DFT results

[rMS-RPBEl] intermetallic Ca₄PtAg in #15: N(E) within ~0.4 eV of EF = 0.610 states/eV per atom
[PBEsol] CaCu2O2 in I41/amd: harmonic average of the effective mass of holes over crystal directions = 0.531 mₑ
[WC] intermetallic Co₄Ga₃Pb in #123: N(E) within ~0.2 eV of EF = 0.613 states/eV per atom, spin polarization near EF = 1.40 %, highest spin moment of any atom = 0.499 μB, E_MCA (positive: easy axis, negative: easy plane) = -0.035 meV per atom, MAE per unit volume (positive for easy-axis anisotropy) = -0.437 MJ/m³, orbital moment of the most magnetic element = 0.027 μB
[PBEsol] magnesium tin oxide Mg₂SnO₃ in #10: power reflection coefficient at 589 nm = 24.40 %, n(589 nm) = 2.705, extinction coefficient at 589 nm = 0.765, n(193 nm) = 1.699, extinction coefficient at 193 nm = 1.269
[HSE06] TiW₃C₂N₂ in #156: formation energy = -0.35 eV atom⁻¹
[PBEsol] hcp gold in #194: atomic volume = 17.0 A^3/atom; vs measured: volume = 17.77 Å³/atom (diffraction)
[HSE06] CsCrSO₆ in #149, ↑↑↓ spin order: calculated electronic band gap = 2.19 eV
[r2SCAN] intermetallic TiWMn₄ in #164 (remark: doubtful: it includes the strain energy of another functional's geometry): formation energy = 0.09 eV atom⁻¹